{"compound": "CuAsS", "space_group": "P-3m1, #164", "method": "DFT-PBEsol", "computed bandgap energy [eV]": 0.00}
{"compound": "strontium carbonate", "space_group": "R3m, #160", "system": "uniaxial ε_[1-100] = +2%, ε_⊥ = 0", "method": "r²SCAN+D3(BJ)-ATM", "remark": "without LO-TO splitting", "highest phonon wavenumber at q = 0 (without LO–TO splitting) [1/cm]": 1437, "observed": "unstrained SrCO3 (Pnma): highest zone-centre phonon = 1546 cm⁻¹ (298 K, Raman spectroscopy)"}
{"compound": "Y6TeO12", "space_group": "R-3, #148", "method": "DFT-PBEsol", "V/N [Å³ per atom]": 13.4}
{"compound": "Al5PAs2Sb2", "space_group": "Imm2, #44", "method": "PET-OMat-S (machine-learned potential)", "enthalpy of formation [eV/atom]": -0.35}
{"compound": "Al5Bi2As2Sb", "space_group": "R3m", "method": "DFT-PBEsol", "computed bandgap energy [eV]": 0.00}
{"compound": "Ga2AlBAs4", "space_group": "P-42m, #111", "method": "evGW@r²SCAN", "computed direct band gap [eV]": 1.741}
{"compound": "K2NaNbO8", "space_group": "I-42m, #121", "method": "DFT (r2SCAN)", "remark": "without LO-TO splitting", "highest phonon wavenumber at q = 0 (without LO–TO splitting) [1/cm]": 900}
{"compound": "K2Li2Cd2Se3S", "space_group": "C2, #5", "system": "same cell size and shape as Rb2Li2Cd2Se3S", "method": "HISS+SOC", "computed bandgap energy [eV]": 2.76}
{"compound": "TaZr2S5Se", "space_group": "P3m1, #156", "method": "r²SCAN+D3(BJ)", "enthalpy of formation [eV/atom]": -1.45}
{"compound": "LuAu2In2", "space_group": "I4/mmm, #139", "system": "same cell size and shape as LaAu2In2", "method": "LDA (VWN)", "computed bandgap energy [eV]": 0.00}
{"compound": "Cd4Zn2SeS3Te2", "space_group": "C2, #5", "method": "hybrid DFT (HSE06)", "computed bandgap energy [eV]": 1.41}
{"compound": "Ti5WCu2", "space_group": "I4/mmm, #139", "method": "DFT (r2SCAN)", "N(E) within ~0.2 eV of E_F [states/eV per atom]": 1.236}
{"compound": "Na2CaCl4", "space_group": "Cmmm, #65", "method": "DFT (LDA)", "V/N [Å³ per atom]": 23.3}
{"compound": "RbLi2Bi", "space_group": "Fm-3m, #225", "method": "TASK", "computed bandgap energy [eV]": 2.36}
{"compound": "Cs2NaInI4", "space_group": "P2/m, #10", "method": "DFT (r2SCAN)", "remark": "doubtful", "direction-averaged hole mass m_h (harmonic mean) [m₀]": 1.044}
{"compound": "TaTiSi4", "space_group": "Amm2, #38", "system": "same cell size and shape as ZrTiSi4", "method": "DFT (r2SCAN)", "N(E) within ~0.2 eV of E_F [states/eV per atom]": 0.465, "unscreened plasma energy averaged over polarisation directions [eV]": 4.027, "direction-averaged ρλ [10⁻¹⁶ Ω m²]": 14.09}